Calculations on τ-AlMn with DFT (LDA) (remark: doubtful: it relaxed to a cell whose proportions differ from the given one's by over 8%) yield a frequency of the lowest Γ-point optical mode (negative values denote imaginary frequencies) of 313.4 cm⁻¹.
With hybrid DFT (HSE06), we obtain for ZnKSb in P6<sub>3</sub>/mmc, no. 194 (remark: doubtful: two programs disagree under PBEsol) a unit-cell edge length c of 10.66 Å. Experimentally, ZnKSb (P63/mmc) has a = 4.54, c = 10.5 Å.
Calculations on Al<sub>3</sub>YN<sub>4</sub> in R3m, no. 160 with DFT (r2SCAN) yield an ε<sub>s</sub> of 11.2.
Calculations on InCu<sub>3</sub> in I4/mmm, no. 139 with DFT (r2SCAN) yield a frequency of the lowest Γ-point optical mode (negative values denote imaginary frequencies) of 109.4 cm⁻¹.
With GFN1-xTB (tight binding), we obtain for Sn3Ge2Si3 in P3m1 (remark: without LO-TO splitting) a highest phonon wavenumber at q = 0 (without LO–TO splitting) of 365 cm⁻¹.
Calculations on CuPS3 in P42/mnm (+1.2% uniaxial strain along [001]) with DFT (r2SCAN) yield a cell parameter a of 5.285 Å, a unit-cell edge length c of 15.08 Å, a ρ<sub>calc</sub> of 3.008 g/cc, a mean NN distance of 2.096 Å, a distance from sulfur to the closest atom in its first coordination shell of 2.023 Å and a distance from sulfur to the furthest atom in its first coordination sphere of 2.287 Å. Experimentally, unstrained CuPS3 (P42/mnm) has a = 5.256, c = 15.066 Å (X-ray diffraction).
With r²SCAN+SOC, we obtain for Be<sub>3</sub>Fe in P4/mmm, no. 123 (-1.6% uniaxial strain along [110]) (remark: not the ground state) a calculated E<sub>g</sub> of 0.00 eV.
With hybrid DFT (HSE06), we obtain for SnSi in Cm, no. 8 a V/N of 26.9 Å^3/atom.
Calculations on PdRuO<sub>2</sub> in R-3m, no. 166 with DFT-PBEsol yield a calculated E<sub>g</sub> of 0.00 eV.
Calculations on TaLaMg<sub>2</sub>O<sub>6</sub> in R-3, no. 148 with hybrid DFT (HSE06) yield a calculated E<sub>g</sub> of 5.89 eV.
With DFT-PBEsol, we obtain for RbCs<sub>2</sub>AsF<sub>6</sub> in Fm-3m, no. 225 (remark: without LO-TO splitting) a highest phonon wavenumber at q = 0 (without LO–TO splitting) of 473 cm⁻¹.
With r²SCAN+SOC, we obtain for TiTaMo2 in F-43m a N(E) within ~0.2 eV of E<sub>F</sub> of 1.084 states/eV per atom and a ⟨v<sub>F</sub>⟩ of 5.220 10⁵ m/s.
With r²SCAN+D3(BJ), we obtain for LaYV2O8 in I-4m2 a V/N of 14.1 Å^3/atom.
With DFT (LDA), we obtain for In<sub>2</sub>B<sub>2</sub>AsBi<sub>3</sub> in C2, no. 5 a N(E) within ~0.2 eV of E<sub>F</sub> of 0.032 states/eV per atom.
With DFT (r2SCAN), we obtain for ScCu2 in P6/mmm a V/N of 15.5 Å^3/atom.
Calculations on BaSrS2O6 in R-3 with r²SCAN+D4 yield an average high-frequency dielectric constant of 2.789, an orientationally averaged refractive index in the long-wavelength limit of 1.670 and a signed birefringence (n<sub>ε</sub> − n<sub>ω</sub>) of -0.076.